Computed values

DFT (PBE) predicts that monoclinic Ni2PdPtSi4 (Pm) has a volume of 13.8 Å³/atom.
PET-MAD-S 1.6 (machine-learned potential) gives orthorhombic Sn8AuPd (C222) ((010) in-plane biaxial strain of +1.6%) a volume of 25.2 Å³/atom.
PET-MAD-S 1.6 (machine-learned potential) gives Ti2CN (R-3m) (-1.6% uniaxial strain along [0001]) a volume of 9.8 Å³/atom.
DFT (PBEsol) gives orthorhombic AuSi2N3 (Cmc2_1) a volume of 11.2 Å³/atom.
DFT (PBEsol) predicts that hexagonal GeSe (germanium selenide) (P6_3mc) has a volume of 27.2 Å³/atom. In experiments on GeSe (Pnma), the volume is 22.91 Å³/atom (diffraction).
DFT (PBEsol) predicts that trigonal Al2Ni (P-3m1) (-2.4% axial strain in the [0001] direction) has a volume of 13.3 Å³/atom.
PET-MAD-S 1.6 (machine-learned potential) gives monoclinic AlGaInAs3 (Cm) a volume of 24.6 Å³/atom.
DFT (PBEsol) gives rhombohedral ZrHf2GeS8 (R3m) a volume of 18.4 Å³/atom.